Computed values

| Compound | Symmetry | System | Theory | Remark | Result | measured |
|---|---|---|---|---|---|---|
| CoNiAl2 | Cm | - | GGA-PBEsol | - | B_0 173 GPa | - |
| LiLu2RuO6 | P2_1/c | -1.6% uniaxial deformation along [010] | PET-OMat-S (machine-learned potential) | - | cell volume per atom 11.0 A^3/atom | - |
| Al3BP3Sb | P3m1 | - | BLYP | - | calculated band gap 0.00 eV | - |
| wurtz-stannite Cu2CdSiSe4 | - | +2% uniaxial deformation along [100] | HSE06 hybrid DFT | - | calculated band gap 1.54 eV | - |
| pyrite FeS2 | Pa-3 | at 15 GPa | PET-MAD-S 1.6 (machine-learned potential) | - | orientation-averaged phonon thermal conductivity at 300 K 63.86 W/m·K; Tr(κ_L)/3 at 300 K with zero isotopic mass variance 68.22 W/m·K | FeS2 (Pa-3) at ambient pressure: thermal conductivity = 47.8 W/(m K) (single crystal, 295 K) |
| Zr3Cu | P4/mmm | - | GGA-PBEsol | - | average DOS within approximately ±0.2 eV of the Fermi level 0.841 states/eV per atom; orientationally averaged unscreened plasma frequency 3.759 eV; ħω_p,ab 3.962 eV; ω_p ∥ c 3.316 eV; bulk resistivity × MFP, directional mean 14.39 10⁻¹⁶ Ω m²; in-plane ρλ product 12.79 10⁻¹⁶ Ω m² | - |
| Ba3P2S8 | R-3m | - | HLE16 | - | calculated E_g (direct) 2.369 eV | - |
| BaSrGe | F-43m | cell parameters taken from BaSrSi | DFT-LDA | - | lowest Γ-point phonon frequency excluding acoustic modes (imaginary reported as negative) 98.64 cm-1 | - |
| MgYPd4 | F-43m | - | mBEEF | - | average DOS within approximately ±0.2 eV of the Fermi level 0.394 states/eV per atom | - |
| InGa5Bi6 | P3m1 | P = 8 GPa | r2SCAN meta-GGA | - | cell volume per atom 28.8 A^3/atom | - |
| Rb2SnCl6 | R-3 | - | r2SCAN meta-GGA | - | cell volume per atom 29.3 A^3/atom | Rb2SnCl6 (Fm-3m): volume = 28.94 Å³/atom (diffraction) |
| ZrRuAl2 | F-43m | - | WC | - | calculated E_g (direct) 0.270 eV | - |
| tetragonal BaO2 | - | - | HSE06 hybrid DFT | - | calculated band gap 3.85 eV | - |
| Ca2As3PN8 | P1 | - | r2SCAN+D4 | - | electron effective mass m* 0.46 m_e | - |
| RbCrTeS | Cm | - | r2SCAN meta-GGA | - | cell volume per atom 26.6 A^3/atom | - |
| Cs2RuO2Cl4 | I4/mmm | - | r2SCAN+D3(BJ) | - | formation enthalpy -1.49 eV per atom | - |
| ZrS3 | P21/m | +2.25% uniaxial strain along [100] | r2SCAN+D3(BJ) | without LO-TO splitting | highest-frequency Γ mode without LO–TO splitting 544 cm-1 | unstrained ZrS3 (ZrSe3 type, P21/m): highest zone-centre phonon = 530 cm⁻¹ (Ag mode, S-S pair stretch, Raman) |
| PbSe | P4/nmm | - | r2SCAN+rVV10 | without LO-TO splitting | highest-frequency Γ mode without LO–TO splitting 112 cm-1 | - |
| La2InGe | P4/mmm | - | GGA-PBEsol | - | Debye temperature Θ_D from the average sound velocity 228.3 K | - |
| YOsH6 | R-3m | - | GGA-PBEsol | - | Debye temperature Θ_D from the average sound velocity 274.1 K | - |
| RbCsI2O6 | Pm | - | r2SCAN meta-GGA | - | formation enthalpy -1.06 eV per atom | - |
| Ca2PtPd | Fm-3m | - | PET-OMAD-S (machine-learned potential) | - | B_0 68 GPa | - |
| HgZn2Se3 | Imm2 | - | MGGAC | - | direction-averaged hole mass m_h (harmonic mean) 0.334 m_e | - |
| CsF2 | I4/mmm | - | AM05 | - | average DOS within approximately ±0.2 eV of the Fermi level 0.590 states/eV per atom; avg. Fermi velocity v_F 3.959 10⁵ m/s | - |
| Co3Ag2Cu3 | P3m1 | - | PET-OMat-S (machine-learned potential) | - | lowest Γ-point phonon frequency excluding acoustic modes (imaginary reported as negative) 31.78 cm-1 | - |
| In5P4Sb | Cm | - | HSE06 hybrid DFT | - | calculated band gap 0.74 eV | - |
| Zn4STe3 | Cm | - | HSE06 hybrid DFT | - | formation enthalpy -0.67 eV per atom | - |
| NiAgIn4 | P4/mmm | - | PET-OMat-S (machine-learned potential) | - | cell volume per atom 22.5 A^3/atom | - |
| Pd5Al | C2/m | on the lattice of Pd5Sn | GGA-PBEsol | - | lowest Γ-point phonon frequency excluding acoustic modes (imaginary reported as negative) 71.85 cm-1 | - |
| Ba2FeWO6 double perovskite | Fm-3m | - | PBEsol+SOC | - | calculated band gap 0.00 eV | - |
| Fe5As | Cmmm | - | r2SCAN meta-GGA | doubtful: it relaxed to a cell whose proportions differ from the given one's by over 8% | lowest Γ-point phonon frequency excluding acoustic modes (imaginary reported as negative) 96.60 cm-1 | - |
| Li2InGaS4 | I-4 | - | GGA-PBEsol | - | static dielectric constant 8.0 | - |